Formula, Space group, System, Functional, Remark, Result, expt.
Br4ICl3, No. 44, -, rev-vdW-DF2, -, E_form -0.35 eV per atom, -
NiCoMo2, No. 123, "point defect Co_Ni^{0}, 32 atoms per supercell", DFT (PBEsol), -, density of states within about 0.4 eV of the Fermi energy 0.912 states/eV per atom; total spin moment per cell 0.000 Bohr magnetons; max. atomic spin moment ms 0.000 Bohr magnetons, -
Y6AsBi3Sb2, No. 5, -, r2SCAN meta-GGA, -, volume per atom 29.8 Å^3/atom, -
CaZn4Ge3, P4/mmm, "neutral Ca vacancy, 32-atom cell", DFT (PBEsol), -, density of states within about 0.4 eV of the Fermi energy 0.236 states/eV per atom, -
AlCo2Si, No. 225, "point defect As_Si, sublattice concentration 1/8", DFT (PBEsol), -, density of states within about 0.4 eV of the Fermi energy 0.466 states/eV per atom; spin polarisation in the vicinity of the Fermi level 9.57 %; total spin moment per cell 9.834 Bohr magnetons; max. atomic spin moment ms 0.668 Bohr magnetons, -
(11-20)-oriented NiCoRu2 surface, No. 187, film thickness 3.9 Å, DFT (PBEsol), -, magnetic moment 0.71 μB/atom, -
Sn2Zr3Sc, No. 115, -, BEEF-vdW, -, density of states within about 0.4 eV of the Fermi energy 0.902 states/eV per atom, -
Co3B, No. 121, -, PET-OMat-S (machine-learned potential), -, volume per atom 9.2 Å^3/atom, Co3B (Pnma): volume 9.54 Å³/atom (diffraction)
Ga5NAs4, Imm2, "neutral Ga vacancy (next to 1 N), 30-atom cell", HSE12s, -, density of states within about 0.4 eV of the Fermi energy 0.212 states/eV per atom, -
Cu3MoTe4, No. 215, "point defect I_Te, sublattice concentration 1/16", HSE06 hybrid DFT, -, energy of substitution 0.71 eV, -
Al2GaPSb2, No. 156, "point defect Ga_i^{0}, 54-atom supercell, referenced to the pure elements", PET-MAD-S 1.6+D3(BJ) (machine-learned potential), -, formation enthalpy 1.33 eV, -
Cr4ZnC2P, P-6m2, "In substituting for Zn, 1 in 4", DFT (PBEsol), "doubtful: the cells may be in different spin or electronic states, so their differences needn't come from the stated change", energy of substitution -0.03 eV, -